Calculated properties

| compound | space group | case | observed | method | remark | magnetization M [μ_B/atom] |
|---|---|---|---|---|---|---|
| monoclinic MnFeCo3PtNi2 | P2/m, No. 10 | - | - | AM05+SOC | - | 1.56 |
| CoPd3 | P63/mmc | - | CoPd3 (alloy, Fm-3m): saturation moment per atom = 0.85 μB (magnetic induction) | r²SCAN | - | 0.78 |
| CoCu4 | - | (0001)-oriented film, approx. thickness: 10 Å, orientation: {111} (parent cubic basis), substitution: Ru for outermost Cu | - | GGA-PBEsol | - | 0.42 |
| LaCu2F6 | C2/m | (010) surface, 4.1 Å film | - | HSE | - | 0.11 |
| monoclinic Fe2Nb2O7(010) slab | C2/m, No. 12 | t_film = 4.0 Å | - | HSEsol | - | 0.73 |
| tetragonal Mo2IrNiGe2(001) slab | P-4m2, No. 115 | t_film = 6.3 Å | - | r²SCAN+rVV10 | - | 0.40 |
| tetragonal Co2NiB(100) slab | I-4, No. 82 | t_film = 8.4 Å | - | HSE | - | 1.01 |
| rhombohedral KRhF6(11-20) slab | R-3, No. 148 | t_film = 3.7 Å | - | GGA-PBEsol | - | 0.25 |
| ZrWCoSi2 | I-4m2 | (100) surface, 5.6 Å film | - | BLYP | - | 0.07 |
| GdCo2B2 | - | (101)-oriented film, about 10 Å thick, with iridium in place of the outermost cobalt | - | HSEsol | - | 1.43 |
| WCr2 | - | (001)-oriented film, slab thickness of about 13 Å | - | WC | doubtful | 0.46 |
| tetragonal IrCoGe2(110) slab | P4/mmm, No. 123 | t_film = 8.2 Å | - | DFT-LDA | - | 0.00 |
| GdAu2In | Fm-3m | (110) surface, 4.9 Å film | - | MS-PBEl | - | 1.82 |
| monoclinic MoCo4 | C2/m, No. 12 | - | - | r²SCAN+rVV10 | - | 1.11 |
| monoclinic CoPdNi(100) slab | C2/m, No. 12 | t_film = 5.3 Å | - | GGA-PBEsol | - | 1.00 |
| Mn4Ir2Co4CuAuAl4 | I-42m | - | - | GGA-PBEsol | - | 1.07 |
| VPt3 | - | (001)-oriented film, film thickness ca. 9 Å, {0001} surface in the underlying hexagonal setting, Ni substitution at the outermost Pt positions | - | GGA-PBEsol | - | 0.08 |
| Cs2VF4 | I4/mmm | (100) surface, 10.6 Å film | - | HSE | not the ground state | 0.43 |
| hexagonal CoNi5 | P-6m2, No. 187 | - | - | r²SCAN | - | 0.93 |
| Ti6Co5Ir | Immm | - | - | SOGGA | - | 0.40 |
| BaSr2FeO5 | - | (010)-oriented film, thickness t ≈ 12 Å (ordered-cell indices), S substitution at the outermost O sites | - | HSE12 | - | 0.56 |
| antifluorite K2ReBr6 | Fm-3m | - | - | GGA-PBEsol | not the ground state | 0.33 |
| tetragonal MnCo2Al3(110) slab | P4/mmm, No. 123 | t_film = 8.0 Å | - | GGA-PBEsol | - | 0.42 |
| CoPtCu | I4mm | (100) surface, 5.3 Å film | - | r²SCAN | - | 0.81 |